Simulation summary

G0W0@r2SCAN with spin-orbit coupling gives VMoO₅ (P4/n, tetragonal) (on the r2SCAN+U+rVV10 structure) a calculated VBM–CBM gap of 2.3 eV. As measured, it has an optical gap of 0.9 eV (direct allowed extrapolation, lower of two edges, photoacoustic spectroscopy).
PBE+D3 gives Ho-211 (BaHo₂CuO₅) a ΔHf of -2.8 eV atom⁻¹.
r2SCAN+D3 gives Ba₂BiInSe₅ (Cmc2₁, orthorhombic) a calculated VBM–CBM gap of 1.4 eV. In experiments on it, the band gap is 1.4 eV.
vdW-DF3-opt2 predicts that B2 HfRh has a magnetic moment per atom of 0.0 μB per atom.
r2SCAN predicts that Mg₁₀Si₃O₁₄(OH)₄ (Pnn2, orthorhombic) has an average volume per atom of 9 Å3/atom. In the lab, it shows a volume of 8.94 Å³/atom (diffraction).
r2SCAN0 predicts that 1T-ZrS₂ (remark: the highest polar mode's) has a zone-centre transverse optical phonon frequency of 344 1/cm.
PBEsol predicts that PbB₄O₇ (Pmn2₁, orthorhombic) has an average volume per atom of 9 Å3/atom. In the lab, it shows a volume of 8.58 Å³/atom (293 K, diffraction).
B3LYP gives Cs₂AgBiCl₆ double perovskite (Fm3̄m, cubic) an elastic stiffness constant C33 of 29.3 GPa, an elastic stiffness constant C44 of 7.3 GPa and an elastic stiffness constant C66 of 7.3 GPa. As measured, it has a C44 of 8.6 GPa (give or take 1, at 293 K, by Brillouin light scattering, on a single crystal).
r2SCAN predicts that Ir₂S₃ (Pbcn, orthorhombic) has a ΔHf of -0.5 eV atom⁻¹. In the lab, it shows a formation enthalpy of -0.485 eV/atom.
revTPSS, Reuss's bound, as under hydrostatic pressure gives rhombohedral BiFeO₃ a bulk elastic modulus of 112 GPa. Measurements on it find a bulk modulus of 100 GPa (powder, synchrotron XRD in a diamond anvil cell at room temperature).
r2SCAN0 predicts that Fe3Al2Si3O12 (Ia-3d) has a calculated smallest direct band-gap energy Eg,dir of 5.25 eV.
revPBE gives zircon-type ErPO₄ an average volume per atom of 12 Å3/atom. Measurements on it find a volume of 11.73 Å³/atom (diffraction).